Simulation summary

crystal; space group; case; theory; remark; result; lab value
BaV6O16; P-1; -; r2SCAN+U; -; mean atomic volume 14.7 Å^3/atom; -
CaMnGeO5; C2/c; -; r2SCAN; not an altermagnet; "maximum spin polarization of the current over all directions 0.00 %; maximum altermagnetic splitting ΔE_max 0.00 eV; avg. altermagnetic splitting ΔE_avg 0.000 eV"; -
WAuSe3; P-3m1; -; r2SCAN+rVV10; -; "ρ 9.75 g/cm3; signed distance to the hull of all other phases (positive above) 154 meV atom⁻¹; cohesive energy 4.31 eV/atom; Fermi-level density of states 0.30 per eV per atom"; -
Sn2Sr(0001); P-3m1; -; r2SCAN; -; electron work function 2.00 eV; -
Ru3FeCaKP4; Pmm2; -; r2SCAN; -; "maximum on-site magnetic moment 1.64 μB; net magnetization 0.00 T; absolute spin polarisation at the Fermi level 0.00 %; energy change from FM to the most stable non-FM ordering -85 meV per magnetic atom"; -
alpha-tin monosulfide; Pnma; spin polarization neglected; r2SCAN+rVV10; -; mean atomic volume 24.5 Å^3/atom; SnS (Pnma): volume = 24.19 Å³/atom (diffraction)
GaCu3O3; R-3m; -; r2SCAN; -; mean atomic volume 11.5 Å^3/atom; -
Cr3BO6; Pnma; -; r2SCAN; -; "rigidity modulus 123 GPa; modulus of elasticity in tension 310 GPa"; -
thallium(I) sulfide (Tl2S); P-3m1; (10-13) surface plane; r2SCAN+rVV10; perhaps lowered by a distortion; surface energy 0.26 J/m^2; -
VSr2O4F; Pbcm; -; r2SCAN; -; ΔH_f -3.28 eV/atom; -
SnSc2O5; P-1; -; r2SCAN+rVV10; -; "ρ 5.18 g/cm3; signed distance to the hull of all other phases (positive above) 41 meV atom⁻¹; cohesive energy 6.41 eV/atom"; -
Cu2CrO5; I41/a; -; HSE06; -; theoretical band gap E_g 2.87 eV; -
Ga3RhP2; C2/m; -; r2SCAN+rVV10; -; "ρ 5.72 g/cm3; signed distance to the hull of all other phases (positive above) 73 meV atom⁻¹; cohesive energy 4.19 eV/atom; Fermi-level density of states 0.09 per eV per atom"; -
Bi6ZnNa; P2_1/m; -; r2SCAN; -; ΔH_f -0.07 eV/atom; -
RuFeCaO4; Pnma; -; r2SCAN+U; -; mean atomic volume 10.8 Å^3/atom; -
InNiPt2; P4/mmm; -; r2SCAN; -; mean atomic volume 15.2 Å^3/atom; -